Benchmark for LiBaSbS3 (Pbam)

Volume: expt.: 25.98 Å³/atom (293 K, diffraction) | calculated: r2SCAN+rVV10 26.03 Å³/atom; DFT-r2SCAN 26.71 Å³/atom